DFT results

Crystal, Symmetry, Case, Theory, Remark, Result, expt.
Sn₂Zn₂CaBa, P3̄m1, -, r2SCAN, -, wavenumber of the lowest-lying optical phonon at the Brillouin zone centre (negative if imaginary) 42.62 cm-1, -
tetragonal scheelite bismuth orthovanadate, -, -, r2SCAN+rVV10, -, V/N 12.6 Å³/atom, BiVO4 (Pbcn): volume 13.46 Å³/atom (diffraction)
CoNb₅, P4/mmm, -, WC, -, DOS within ~0.4 eV of E_F 1.133 states/eV per atom, -
CrMoWC₃, P6̄, -, PET-OMat-S (machine-learned potential), -, formation energy from the elements -0.11 eV per atom, -
TiScBa₂O₆, Fm3̄m, constrained to the Ba₂ScSnO₆ lattice, r2SCAN, -, DOS within ~0.2 eV of E_F 0.676 states/eV per atom, -
barium aluminum tantalate (Ba₂AlTaO₆), Fm3̄m, -, WC, -, calculated band-gap energy 3.64 eV, -
NiCoLa₂O₆, R3̄, -, r2SCAN, -, V/N 11.3 Å³/atom, -
MgZnS2, Pna21, -0.5% biaxial strain in the (001) plane, r2SCAN, -, static relative permittivity 7.3, -
niobium(II) sulfide (NbS), P6₃/mmc, from an initial WZ structure, LDA, -, Fermi velocity averaged over the Fermi surface 3.746 10⁵ m/s; total energy with respect to the NiAs structure type 544.1 meV per atom, -
ZrTiGe, I4/mmm, -, PBEsol, without LO-TO splitting, highest optical phonon frequency at Γ 273 cm-1, -
Lu2AgC, R-3m, -, r2SCAN+SOC, -, V/N 19.1 Å³/atom, -
Ti3AlB4, Pmmm, -, r2SCAN, -, volumetric mass density 4.328 g/cm³; average distance from each atom to its closest neighbor 2.047 Å; unit-cell edge length a 3.031 Å; unit cell dimension b 3.289 Å; cell length c 8.227 Å; average distance from the Al site to its 2 nearest neighbors 2.344 Å, -
Ba2IrCu, R3m, -, HSE06, -, formation energy from the elements -0.15 eV per atom, -
CdPb₄TeSe₄, I4/m, -, BEEF-vdW, -, effective mass of electrons 0.21 m0, -
NbTeS4, C2/m, -, rVV10, -, formation energy from the elements -0.53 eV per atom, -
SrCr2C2, I4/mmm, "+1% biaxial strain in the (001) plane, other dimensions held", HSE06, -, DOS within ~0.2 eV of E_F 0.238 states/eV per atom; spin polarization near the Fermi level 4.46 %; highest spin magnetic moment among all atomic sites 2.295 Bohr magnetons; strain energy 2.764 meV per atom; mean in-plane stress (negative in compression) 2.812 GPa, -
Ga₃Co₃Mn₃NbTa₂, Imm2, -, PBEsol, -, bulk modulus B 232 GPa, -
antimony(III) sulfide (Sb₂S₃), P2₁/c, "+1.6% biaxial strain in (010), no Poisson relaxation", r2SCAN+D3(BJ), -, calculated band-gap energy 1.91 eV, unstrained Sb2S3 (Pnma): band gap 1.7 eV (0 K)
Zn₂MgSe₃, P3m1, -, PET-OMAD-S (machine-learned potential), -, bulk modulus B 56 GPa, -
Sc₄Ba₃O₉, R3̄, -, PBEsol, -, wavenumber of the lowest-lying optical phonon at the Brillouin zone centre (negative if imaginary) 52.58 cm-1; direction-averaged optical dielectric constant 4.757; directionally averaged long-wavelength refractive index 2.181; optical birefringence (extraordinary minus ordinary) 0.062, -
ZnPtRhY, F4̄3m, -, optB88-vdW, doubtful: it includes the strain energy of another functional's geometry, formation energy from the elements -0.77 eV per atom, -
Sn₂S₃Te, P3m1, constrained to the Zr₂S₃Te lattice, rVV10, -, wavenumber of the lowest-lying optical phonon at the Brillouin zone centre (negative if imaginary) 27.41 cm-1, -
Sn₂Sr₃Li₄N₆, C2/m, -, PBEsol, -, direction-averaged optical dielectric constant 6.100; directionally averaged long-wavelength refractive index 2.470, -
ZnRuY, P6̄m2, -, r2SCAN, -, DOS within ~0.2 eV of E_F 0.374 states/eV per atom; Fermi velocity averaged over the Fermi surface 5.787 10⁵ m/s; Drude plasma energy ħω_p averaged over directions 4.493 eV; intraband plasma energy for polarisation parallel to the basal plane 4.555 eV; intraband plasma frequency ω_p (E ∥ c) 4.366 eV; ρ × λ (directional average) 16.02 10⁻¹⁶ Ω m², -